crystal; symmetry; method; remark; volume per atom [Å3/atom]; expt.
TiRhPtCu; P-1; r2SCAN+SOC; -; 13.8; -
ZrNbAlC; P-3m1, #164; DFT (r2SCAN); -; 15.9; -
LiAgSc2Se4; I-4, #82; PET-OMAD-S (machine-learned potential); -; 26.1; -
cadmium sulfide; P4_2/mnm, #136; MACE-MPA-0 (machine-learned potential); -; 27.7; CdS (F-43m): volume 24.81 Å³/atom (diffraction)
Ti8In; I4/mmm, #139; DFT (r2SCAN); -; 17.7; -
Ba3AsO; Pm-3m, #221; DFT-PBEsol; -; 28.6; -
MgAg2GeO4; I-4; DFT (r2SCAN); -; 13.7; -
Ce2TeSeCl2; P4mm, #99; SevenNet-l3i5 (machine-learned potential); -; 26.2; -
Mn3Co7; P4/mmm; PET-OMat-S (machine-learned potential); not the ground state; 10.8; -
AgZn2AlS4; I-42m, #121; DFT-PBEsol; -; 19.9; -
CaMgGa2Al; I-4m2, #119; PET-OMat-S (machine-learned potential); -; 21.3; -
Mg2CdS2Te; Cm; PET-MAD-S 1.6 (machine-learned potential); -; 21.1; -